Calculated properties

r2SCAN meta-GGA gives ordered AlAs0.8Sb0.2 [No. 82] (uniaxial strain ε = +2.25% along [001]) a cell volume per atom of 24 Å^3/atom. rev-vdW-DF2 gives Al2SSe2 [No. 164] a mass density of 3.884 g/cm^3, an average distance from each atom to its closest neighbor of 2.486 Å, a unit-cell edge length a of 3.620 Å, a length of lattice vector c of 9.189 Å and a mean distance between the aluminum site and the 6 closest atoms of 2.557 Å. MS-PBEl gives Mn2C [Pnnm] (+1.6% uniaxial strain along [010]) an average DOS within approximately ±0.2 eV of the Fermi level of 0.461 states/eV per atom, a degree of spin polarisation around E_F of -11.59 % and a maximum atom-resolved spin moment of 2.636 Bohr magnetons. N12 gives NaVF3 [No. 74] a magnetic moment of 0.6 Bohr magnetons per atom. PBEsol0 gives Cs4ZnCdSb2H2 [No. 6] (uniaxial strain ε = +1% along [001]) a calculated min. direct gap of 2.517 eV. HSE06 hybrid DFT predicts that Ru2AgNiAl4 [P4mm] has a cell volume per atom of 14 Å^3/atom. SevenNet-l3i5 (machine-learned potential) predicts that CaPbSn2O6 [No. 123] has a ΔH_f of -1.7 eV per atom. Stillinger-Weber (force field) gives Cd2Zn2Se3Te [No. 5] (remark: without LO-TO splitting) a highest phonon wavenumber at q = 0 (without LO–TO splitting) of 313 cm^-1. GGA-PBEsol gives zinc tantalate [No. 5] (under biaxial strain of -2.4% in the (001) plane) (remark: doubtful) a harmonic mean of the directional hole effective masses of 2.305 m₀. GW (G0W0@r²SCAN) gives α-BaCu2Se2 (under biaxial strain of -1.5% in the (001) plane) a calculated min. direct gap of 1.128 eV and a median of the optical transition energies of 4.489 eV. As measured, BaCu2Se2 (Pnma) has an optical gap of 1.8 eV (roughly, at room temperature, by optical transmission and diffuse reflectance, on a polycrystal). r2SCAN meta-GGA gives In5GaAs2Sb4 [No. 6] (uniaxial strain ε = +0.5% along [010]) a strain energy of 0.143 meV/atom and a uniaxial stress (tension positive) of 0.289 GPa. r²SCAN+SOC predicts that Sr2AuGa [No. 38] has a ΔH_f of -0.6 eV per atom. PET-OMat-S (machine-learned potential) gives ScPtCuIn [F-43m] a cell volume per atom of 17 Å^3/atom. r2SCAN meta-GGA predicts that Ta2VWC3 [No. 8] has a mean distance between the tungsten site and the 4 closest atoms of 2.126 Å. GGA-PBEsol gives RuCrSb2 [No. 26] (AFM ↑↑↓↓) a magnetic moment of 0.0 Bohr magnetons per atom. r2SCAN meta-GGA predicts that La2Pd [No. 62] has a mass density of 7.266 g/cm^3, an average distance from each atom to its closest neighbor of 2.882 Å, a unit-cell edge length a of 7.336 Å, a cell parameter along the b axis of 5.241 Å, a length of lattice vector c of 9.136 Å and a mean distance between the palladium site and the 7 closest atoms of 3.109 Å.